B2 AlOs was studied in r²SCAN+rVV10, where its formation enthalpy equals -0.42 eV/atom. In the lab, AlOs (Pm-3m) shows a formation enthalpy of -77 kJ/mol (powder, direct synthesis calorimetry).

tetragonal Al$_{8}$Fe$_{4}$Gd [I4/mmm] was studied in r2SCAN, where its magnetic moment equals 0.00 μ_B/atom.

Within optB86b-vdW, Ta3Nb2 [I4/mmm] is found to have an atomic volume of 17.8 Å³/atom.

monoclinic AlGaAg$_{2}$O$_{4}$ [P2/c] was studied in r2SCAN, where its density ρ equals 6.80 g/cm3, its E$_{hull}$ (compound itself excluded from the hull) equals 5 meV/atom and its cohesive energy E$_{c}$ equals 4.74 eV/atom.